Simulation summary

HSEsol run on Tl3TeBr (C2/m), (100) biaxial strain, ε = +3% finished: calculated band gap = 0.82 eV
HSE06 hybrid DFT run on Rb2InScS4 (P2/m) finished: calculated band gap = 2.40 eV
DFT (PBEsol) run on cubic aluminum nitride (F-43m), under uniaxial strain of +4.5% in the [001] direction finished: calculated band gap = 2.99 eV; vs experiment: unstrained AlN (zincblende, F-43m): band gap 5.4 eV (indirect)
HSE06 hybrid DFT run on InAl3N3P (Pm) finished: calculated band gap = 0.92 eV
rVV10 run on Ga4Te2SeS (R3m) finished: calculated band gap = 0.20 eV
HSE06 hybrid DFT run on TaSnSe2 (P-6m2), under uniaxial strain of -1.5% in the [1-100] direction finished: calculated band gap = 0.00 eV
r2SCAN+D3(BJ)-ATM run on BaTiO3 (BTO) (R-3), using the BaZrO3 cell parameters finished: calculated band gap = 3.72 eV; vs experiment: BaTiO3 (perovskite): band gap 3.2 eV (approximate, undoped)
HSE06 hybrid DFT run on delta-Pd2Al3, under 4.5 GPa finished: calculated band gap = 0.00 eV
DFT-LDA run on BaAgSi (P6_3/mmc), using the BaCuSi cell parameters finished: calculated band gap = 0.00 eV
RS-DDH run on ordered SrSe0.2S0.6Te0.2 (Cm) finished: calculated band gap = 3.52 eV
BEEF-vdW run on MgCd3Hg2S6 (P3m1), under uniaxial strain of +0.8% in the [11-20] direction finished: calculated band gap = 0.47 eV
HSE06 hybrid DFT run on CsMgTlF4 (I4mm) finished: calculated band gap = 5.53 eV
HISS run on herzenbergite (tin monosulfide), +3% (001) biaxial strain, out-of-plane dimension fixed finished: calculated band gap = 2.02 eV; vs experiment: unstrained SnS (Pnma): band gap 1.08 eV (300 K, optical absorption)
SCAN+rVV10 run on InB4N5 (Imm2), under 1.5 GPa finished: calculated band gap = 2.23 eV
evGW@r2SCAN run on Sr5Se4Te (Immm) finished: calculated band gap = 3.61 eV
HSE06 hybrid DFT run on ordered Cs0.5Rb0.5CdP (P4mm), (001) biaxial strain, ε = -0.8% finished: calculated band gap = 1.15 eV
HSE06 hybrid DFT run on Sr3Al2MoO9 (P-3m1) finished: calculated band gap = 2.63 eV
HSEsol run on Lu2AgSn (Fm-3m), using the Y2AgSn cell parameters finished: calculated band gap = 0.00 eV
SG4 run on Sr2ZnTeO6 (C2/m) finished: calculated band gap = 1.73 eV; vs experiment: band gap 4.14 eV (powder, 298 K, diffuse reflectance)
HSE06 hybrid DFT run on beta-MoB (Cmcm), +3.6% biaxial strain in the (100) plane, other dimensions held finished: calculated band gap = 0.00 eV; vs experiment: unstrained MoB (β, Cmcm): band gap 0 eV (metallic, no gap)
TASK run on InI (indium(I) iodide) (Cmme) finished: calculated band gap = 0.00 eV
HSE06 hybrid DFT run on Sr6Cu2AuBi3 (Immm) finished: calculated band gap = 0.35 eV
r2SCAN meta-GGA run on AsNO (P32), on the lattice of PNO finished: calculated band gap = 3.23 eV
HSE06 hybrid DFT run on In4GeS3 (I4/mmm), -1% uniaxial strain along [100] finished: calculated band gap = 0.00 eV
HSE06 hybrid DFT run on Cu4TiTe4 (I-42m) finished: calculated band gap = 1.57 eV
HSE06 hybrid DFT run on ordered Hf0.5Zr0.5O2 (Pmn2_1), under uniaxial strain of -1.5% in the [100] direction finished: calculated band gap = 4.48 eV
DFT-LDA run on FrRbAg2Te2 (P-3m1) finished: calculated band gap = 0.18 eV
LDA (VWN) run on ordered Ga2SnTe0.5S0.5 (I-4) finished: calculated band gap = 0.00 eV
HSE06 hybrid DFT run on LiCuIn2Te2Se2 (Fmm2) finished: calculated band gap = 0.97 eV
HSE06 hybrid DFT run on ordered Ge0.5Si1.5C3 (Cm) finished: calculated band gap = 0.00 eV
HSE06 hybrid DFT run on MgTiRhAl (F-43m), using the MgTiRhGa cell parameters finished: calculated band gap = 1.15 eV
HSE06 hybrid DFT run on Sn2Si3Se6 (C2) finished: calculated band gap = 0.00 eV